Calculated properties

[HSE06] (01-12) NiGeO3 surface (space group R-3), O termination above O and NiGe, from the bulk band edges: valence band maximum below the vacuum level = 7.79 eV
[HSE06] Ge0.25Sn0.75S (space group Pnma), configurationally random alloy: calculated band gap = 1.32 eV [observed: Ge0.25Sn0.75S (Pnma): band gap 1.27 eV (nanostructure, diffuse reflectance)]